DFT results

According to SevenNet-0+D3(BJ) (machine-learned potential), Hf2ZrTiO8 in P2/m (+0.5% uniaxial strain along [001]) has a volume of 12 A^3/atom.
According to rigid-ion Morse (force field), ordered Mg0.5Zn0.5O in P3m1, #156 (external pressure of 1.5 GPa) has a volume of 12 A^3/atom.
At the GGA-PBE level, PtNi3Ge4 in P4/mmm, #123 (external pressure of 5 GPa) shows a density of electronic states g(E) within roughly 0.2 eV on either side of the Fermi level of 0.492 states/eV per atom.
When InGaO3 (β-Ga2O3 type, C2/m) is measured, the band gap is 3.3 eV (approximate). According to PBE0@PBE, InGaO3 in Cm, #8 has a theoretical minimum direct band gap of 3.836 eV.
According to GGA-PBEsol, Li7SbO6 in R3, #146 (under +1.2% shear between [1-100] and [11-20]) has a CBM effective mass of 0.65 mₑ.
In the lab, In0.75Al0.25P (alloy, P63mc) shows a band gap of 2.05 eV (nanostructure, 300 K, cathodoluminescence). At the GGA-PBE level, ordered In0.75Al0.25P in Amm2, #38 shows a theoretical minimum direct band gap of 0.931 eV.
According to PET-OMat-S (machine-learned potential), CsCd4P3 in R-3m has a volume of 27 A^3/atom.
According to PBE+SOC, PbSnSSe in R3m, #160 ((0001)-plane biaxial strain: +1.6%) has a volume of 28 A^3/atom.